First-principles data

DFT (LDA) gives Si3GeC2 (Cmc2_1) a volume of 13.0 Å3/atom. PET-OMat-S (machine-learned potential) gives Ru4NiCu3Al8 (Amm2) ((010) in-plane biaxial strain of -0.5%) a volume of 13.2 Å3/atom. MACE-MPA-0 (machine-learned potential) predicts that Hg2Zn5S5Se2 (R3m) (+0.8% biaxial strain in the (0001) plane) has a volume of 23.3 Å3/atom. DFT-PBEsol predicts that Y3Ni (Cmcm) has a volume of 25.2 Å3/atom. DFT (r2SCAN) gives Mg2NaAlSe4 (I-42m) a volume of 26.4 Å3/atom. DFT (LDA) predicts that Hf2ZrN2 (R3m) (P = 10 GPa) has a volume of 12.9 Å3/atom. DFT-PBEsol predicts that Cu2SnTe3 (Cc) (P1-type ordering) has a volume of 28.0 Å3/atom. hybrid DFT (HSE06) predicts that TaMoRuCo4Rh (Amm2) has a volume of 12.2 Å3/atom. DFT (r2SCAN) predicts that Ga4N3F3 (Cm) has a volume of 11.1 Å3/atom. DFT-PBEsol gives ZrSi2 (P6_222) a volume of 16.3 Å3/atom. Experimentally, ZrSi2 (Cmcm) has a volume of 16.71 Å³/atom (diffraction). DFT (r2SCAN) gives IrCuZnGa (I-4m2) ((001) in-plane biaxial strain of +1.2%) a volume of 13.4 Å3/atom. hybrid DFT (HSE06) predicts that HgTe (P4_2/mnm) has a volume of 37.5 Å3/atom. Measurements on HgTe (F-43m) find a volume of 34.01 Å³/atom (diffraction). SevenNet-l3i5 (machine-learned potential) predicts that Fe2IrRh3Pt3 (Cm) ((010) in-plane biaxial strain of +1.5%) (remark: not the ground state) has a volume of 14.4 Å3/atom. HSE12s gives Gd2Au2In (P4/mbm) a volume of 24.4 Å3/atom. DFT-PBEsol predicts that CuC2N3 (Pnma) has a volume of 13.8 Å3/atom. AM05 gives Pd2Pb (P63/mmc) a volume of 17.4 Å3/atom.